Computed values

Compound	Symmetry	experimental value	Theory	Remark	Magnetic moment [μB per atom]
HMnNdSi	P4/nmm, no. 129	-	r²SCAN	4f moments left out	0.00
orthorhombic HfO3Sr	Pnma, no. 62	-	r²SCAN	-	0.00
gamma-FeNaO2	-	FeNaO2 (R-3m): saturation moment per atom 1.25 μB (in a saturating field, pulsed-field magnetization to 25 T)	r2SCAN+U	-	0.00